Calculated properties

Task: estimate the PBEsol result for theta-alumina(001) surface (21.7 Å thick film).
Answer: IP 6.68 eV

Task: estimate the rev-vdW-DF2 result for a neutral Te antisite on the Ir site (site 1 of 3) in Ir₃Te₄Se₄ (space group P1̄, No. 2) (vs. pure elements, 33 atoms/cell) (remark: doubtful: it includes the strain energy of another functional's geometry).
Answer: formation enthalpy 2.31 eV

Q: What does PBEsol give for MoPAs (space group Cmc2₁, No. 36)?
A: The computed band gap is 0.00 eV.

Task: estimate the PBE result for Mo (space group Im-3m).
Answer: atomic volume 15.8 Å³ per atom
In the lab, it shows a volume of 15.59 Å³/atom (diffraction).

Q: What does PBE give for the (11-20) surface of TaSiC2 (space group P3m1) (8.0 Å film) (remark: doubtful: it includes the strain energy of another functional's geometry)?
A: The surface energy is 1.96 J/m².

Q: What does r2SCAN give for a neutral missing O atom (5-fold site) in orthorhombic yttrium nickelate perovskite (40 atoms/cell) (remark: doubtful: the moment doesn't fit the electron count, so bands are partly filled on this k-mesh)?
A: The total spin magnetic moment of the cell is 9.333 μB and the largest single-site spin moment (m_max) is 1.218 μB.

Q: What does PBEsol give for CoCu(101̄0) surface (space group P6₃/mmc, No. 194) (8.5 Å thick film)?
A: The surface energy is 2.07 J/m².

Q: What does PBEsol give for Cd3S2Se (space group P3m1)?
A: The computed width of the largest electronic gap close to EF is 0.640 eV and the computed energy of the lowest unoccupied state relative to the highest occupied state is 0.640 eV.

Task: estimate the PBE result for NaCl-type yttrium antimonide(001) surface (18.4 Å thick film).
Answer: electronic DOS in a window of about ±0.2 eV centered on the Fermi energy 0.123 states/eV per atom

Task: estimate the MACE-MPA-0 (machine-learned potential) result for Mg2Zn3O5 (space group Cm).
Answer: bulk modulus B0 124 GPa

Q: What does PBE give for RuCu₂(001) surface (space group I4/mmm, No. 139) (11.6 Å thick film)?
A: The electronic DOS in a window of about ±0.2 eV centered on the Fermi energy is 0.953 states/eV per atom.

Task: estimate the PBE result for ordered SrSe₀.₂₅S₀.₇₅ (space group Pm3̄m, No. 221).
Answer: atomic volume 28.7 Å³ per atom